The (11-20) surface of NaAgClBr (R3m) (8.3 Å film) was studied in LDA, where its EA equals 3.7 eV.

A free-standing 2D crystal of ordered SnS₀.₅Se₀.₅ (Amm2, No. 38) (1-layer-thick film) was studied in SevenNet-0 (machine-learned potential) (remark: doubtful: it includes the strain energy of another functional's geometry), where its formation energy equals -0.4 eV atom⁻¹.

A (112̄0) slab of In₂GaAl₂P₅ (R3m, No. 160) (t_film = 4.0 Å) was studied in HSE06+D3(BJ), where its calculated minimum direct band gap equals 2.948 eV.

AgCrS₂ (R3m, No. 160) was studied in PET-OMat-S (machine-learned potential), where its cell volume per atom equals 18 Å³/atom. In the lab, AgCrS2 (R3m) shows a volume of 18.11 Å³/atom (diffraction).

Within PBEsol, the neutral V_{Cd} defect (site 2 of 6) in Cd₆SSe₂Te₃ (P3m1, No. 156) (supercell of 36 atoms) is found to have a calculated gap between the highest occupied and lowest unoccupied levels of 0.000 eV.

In2Ga3ScN6 (Pm) was studied in mBJ (remark: doubtful), where its direction-averaged hole mass m_h (harmonic mean) equals 0.622 m_e.

The Ga_{Si} defect (site 4 of 4) in SiO₂ (P1, No. 1) (1/8 substitution) was studied in PBE, where its cell parameter a equals 5.060 Å, its cell parameter along the b axis equals 7.248 Å, its c-axis length equals 7.256 Å, its average nearest-neighbor distance at the 4-coordinate dopant site equals 1.844 Å and its relative change in volume per atom equals 2.569 %.

The (11-20) surface of Hg2SSe (P3m1) (4.3 Å film) was studied in PBE, where its EA equals 4.2 eV.

Within PBEsol, HfScB4 (Immm) is found to have a ΔH_mix relative to HfB₂ (P6/mmm) and ScB₂ (P6/mmm) of -18.55 meV/atom, a Poisson's ratio (Voigt–Reuss–Hill average) of 0.122, a longitudinal wave velocity of the polycrystalline aggregate of 8.535 km/s, a polycrystalline transverse sound velocity of 5.598 km/s and a θ_D^el of 854.1 K.

The Si_{Al} defect (site 3 of 4) in Al₄TeSeS₂ (P3m1, No. 156) (1/16 substitution) was studied in PBE+rVV10L (remark: doubtful), where its net spin magnetization integrated over the cell equals 0.001 μ_B and its largest local spin magnetic moment μ_spin equals 0.000 μ_B.

Within HSE06@PBE, a (110) slab of cubic BAs (F4̄3m, No. 216) (t_film = 20.4 Å) is found to have an EA of 4.3 eV.

Within RPBE, a (100) slab of D022 TaAl₃ (t_film = 3.9 Å) (remark: doubtful: it includes the strain energy of another functional's geometry) is found to have a γ_surf of 1.9 J m⁻².

A neutral Cd-on-Te antisite (next to 4 Cd) in Cd4MnTe5 (I-4) (30-atom cell, from the pure elements) was studied in PBE (remark: doubtful: it includes the strain energy of another functional's geometry), where its E_form equals 2.9 eV.

The (100) surface of W2Ga5 (P4/mbm) (9.1 Å film) was studied in PBEsol, where its calculated energy gap equals 0.0 eV.

NbWSSe₃ (P3m1, No. 156) was studied in PBE+D3(BJ) (remark: doubtful), where its density of electronic states g(E) within roughly 0.4 eV on either side of the Fermi level equals 0.413 states/eV per atom.

The neutral V_{N} defect in CsNC (Amm2, No. 38) (supercell of 36 atoms) was studied in r2SCAN, where its net spin magnetization integrated over the cell equals 3 μ_B and its largest local spin magnetic moment μ_spin equals 2.439 μ_B.

Within PBE, the Sn_{Ga} defect (site 4 of 5) in Ga₅AlAsSb₅ (Cm, No. 8) (6.67% Sn substitution) is found to have a cell parameter a of 16.13 Å, a cell parameter along the b axis of 4.391 Å, a c-axis length of 10.39 Å, an average nearest-neighbor distance at the 4-coordinate dopant site of 2.815 Å and a relative change in volume per atom of 1.843 %.

A (111) slab of body-centered cubic K (t_film = 12.0 Å) was studied in SevenNet-l3i5 (machine-learned potential), where its γ_surf equals 0.0 J m⁻². In experiments on K (Im-3m), the mean surface energy is 0.12 J/m².

ordered Li₂Se₀.₂₅S₀.₇₅ (Pm3̄m, No. 221) was studied in WC, where its cell volume per atom equals 16 Å³/atom.

Within PW91, a (0001) slab of hexagonal GeO₂ (t_film = 13.4 Å) is found to have an EA of 5.2 eV.

Within TASK, the S_{F} defect in CaCuF₄ (I4/mcm, No. 140) (1/16 substitution) is found to have a net spin magnetization integrated over the cell of 3 μ_B and a largest local spin magnetic moment μ_spin of 0.820 μ_B.

The Pd_{Ni} defect in L10 CuNi (P4/mmm, No. 123) (1/16 substitution) was studied in r2SCAN+rVV10 (remark: doubtful), where its density of electronic states g(E) within roughly 0.4 eV on either side of the Fermi level equals 1.032 states/eV per atom.

The N_{P} defect in Al₃PAs₂ (I4̄m2, No. 119) (1/5 substitution) was studied in LDA, where its calculated largest eigenvalue gap in the neighborhood of the Fermi level equals 1.250 eV and its calculated gap between the highest occupied and lowest unoccupied levels equals 1.250 eV.

GaTa4Se8 (F-43m) was studied in PET-OMat-S (machine-learned potential), where its cell volume per atom equals 22 Å³/atom. In the lab, GaTa4Se8 (F-43m) shows a volume of 21.37 Å³/atom (293 K, diffraction).